DFT results

[PBE0@PBE] GeSi3 [P2/m]: calculated band gap = 1.35 eV
[PBEsol] OsGa3 [P42/mnm], (001) surface, 6.7 Å film: mean distance to the nearest neighbour = 2.467 Å, distance between the film's outermost nuclei = 6.217 Å, shortest distance between two atoms = 2.415 Å
[PBEsol] intermetallic MoRu [P-6m2, hexagonal], (11-20)-oriented surface, 9.7 Å thick film (remark: doubtful: it includes the strain energy of another functional's geometry): surface energy = 3.09 J/m2
[PET-OMat-S (machine-learned potential)] intermetallic AuCuSn₂ [Imm2, orthorhombic], (010)-oriented surface, 10.5 Å thick film: surface energy = 0.87 J/m2
[LDA] Pt2Si [P-62m], (10-10) surface, 11.2 Å film: density of states within about 0.2 eV of the Fermi level = 0.267 states/eV per atom
[PBE] intermetallic RuNi [R-3m, rhombohedral]: formation energy = 0.16 eV/atom
[PBE] Si₄CGe₃ [Pm, monoclinic], neutral carbon vacancy (V_C) (site 1 of 2), 32-atom simulation cell, with respect to the elemental phases: formation energy = -0.16 eV
[PBE+D3(BJ)] Janus SnSSe, atomically thin sheet, layer count 1: calculated band gap = 0.94 eV [lab value: SnSSe (alloy, P-3m1): band gap = 1.59 eV (nanostructure, diffuse reflectance)]
[LDA] Zr2TiSe6, sheet: electron affinity = 5.55 eV
[MACE-MPA-0+D3(BJ) (machine-learned potential)] barium calcium titanium oxide (BaCaTi₂O₆) [P4mm, tetragonal], neutral titanium vacancy (V_Ti) (5-fold site), 30-atom simulation cell, with respect to the elemental phases (remark: doubtful: it relaxed to a cell whose proportions differ from the given one's by over 8%): formation energy = 13.69 eV
[PBEsol] intermetallic Mg₃Sn [P6₃/mmc, hexagonal] (remark: without LO-TO splitting): highest zone-center phonon = 253 cm-1
[MACE-MPA-0 (machine-learned potential)] corundum-type In₂O₃, (0001)-oriented surface, 7.2 Å thick film: surface energy = 1.07 J/m2
[PBEsol] mercury cadmium zinc sulfide (HgCdZn₂S₄) [P3m1, trigonal]: lattice constant a = 3.940 Å, lattice constant c = 13.09 Å
[PBE] MgHf2N3I [P4/mmm], (110) surface, 11.2 Å film: mean distance to the nearest neighbour = 2.304 Å, distance between the film's outermost nuclei = 11.71 Å, shortest distance between two atoms = 2.112 Å
[PBE] ilmenite-type MgSnO₃, (11-20)-oriented surface, 10.7 Å thick film: electron affinity = 5.43 eV
[PBEsol] InGa2P2As [Cm], (010) surface, 6.0 Å film: ionization potential = 5.22 eV
[PBEsol] RbO₃Br [R3m, rhombohedral], (11-20)-oriented surface, 12.3 Å thick film: calculated band gap = 4.04 eV
[PBEsol] α-Zr, (11-20)-oriented surface, 8.0 Å thick film: work function = 3.16 eV [lab value: Zr (P63/mmc): work function = 4.05 eV (photoelectric measurement)]
[PBEsol] BaZrPI [R3m, rhombohedral]: mean Fermi velocity = 2.155 10⁵ m/s
[r2SCAN] CaCd₂C₃N₆ [C2/m, monoclinic], (010)-oriented surface, 5.3 Å thick film: surface energy = 0.57 J/m2
[PBEsol] zinc-blende MgSe [F-43m], Al substituting for Mg, 3.7% Al: lattice constant a = 5.933 Å, mean distance from the doped site to its 4 nearest neighbours = 2.453 Å, change in volume per atom = -0.141 %
[HSE06] gallium aluminum antimonide (GaAl₂Sb₃) [P3m1, trigonal], (11-20)-oriented surface, 8.8 Å thick film: ionization potential = 5.20 eV
[PET-OMat-S (machine-learned potential)] CoNiGeSi [P2₁, monoclinic]: volume = 12.0 Å³/atom
[AM05] Li₂SiGeO₅ [Cc, monoclinic] (remark: doubtful: it includes the strain energy of another functional's geometry): formation energy = -2.21 eV/atom
[r2SCAN] L10 MnGa [P4/mmm, tetragonal], (110)-oriented surface, 15.3 Å thick film: magnetic moment = 1.55 μB/atom
[r2SCAN+rVV10] VPBr [P6₃mc, hexagonal], chlorine incorporated on the bromine sublattice (Cl_Br), on 1 of 8 sublattice sites: net spin moment of the cell = 5.444 μB, largest spin moment on one atom = 0.605 μB
[HSE06@PBE] InAlCTe [R3m, rhombohedral], (11-20)-oriented surface, 5.8 Å thick film: ionization potential = 5.15 eV
[HSE06@PBE] gallium arsenide (GaAs), thin film exposing the (10-10) face, roughly 10 Å in thickness, outermost As sites occupied by N: calculated smallest direct gap = 0.484 eV
[MACE-MPA-0 (machine-learned potential)] ScBi2AlO6 [R3], neutral Sc-on-Bi antisite (site 2 of 2), 30-atom cell, from the pure elements: formation energy = -4.90 eV
[MACE-MPA-0 (machine-learned potential)] magnesium zinc oxide (Mg₄ZnO₅) [R-3m, rhombohedral], copper incorporated on the zinc sublattice (Cu_Zn), on 1 of 4 sublattice sites: substitution energy = 1.86 eV
[PBE] PtAuSn8 [C222] (remark: without LO-TO splitting): highest zone-center phonon = 135 cm-1
[PET-MAD-S 1.6 (machine-learned potential)] scandium indium nitride (ScInN₂) [P3m1, trigonal]: lowest optical phonon at the zone centre (negative if imaginary) = 128.5 cm⁻¹